Computed values

| crystal | space group | system | functional | remark | formation energy [eV per atom] | measured |
|---|---|---|---|---|---|---|
| InScAl2O6 | P2_1/c, no. 14 | - | SevenNet-0 (machine-learned potential) | - | -2.64 | - |
| MgZn5O6 | P3m1 | - | AM05 | doubtful: it includes the strain energy of another functional's geometry | -1.66 | - |
| Zn2NCl | R3m | sheet, 1 layer | PBE+D3(BJ) | - | -0.25 | - |
| Fe2O3 | R-3c | - | SCAN | doubtful: it includes the strain energy of another functional's geometry | -1.33 | Fe2O3 (trigonal, R-3c): formation enthalpy = -822.2 kJ/mol (293 K) |
| Mg3ZnSi4N8 | P1, no. 1 | - | PBE | - | -1.08 | - |
| TiAgAl2 | P4/mmm, no. 123 | - | PBEsol | - | -0.28 | - |
| Na3HF2 | C2/m, no. 12 | - | SevenNet-l3i5 (machine-learned potential) | - | -1.88 | - |
| Ta2N | P-31m | - | PBE | - | -0.92 | formation enthalpy = -270.7 kJ/mol, or -0.9352 eV/atom (298.15 K, combustion bomb calorimetry) |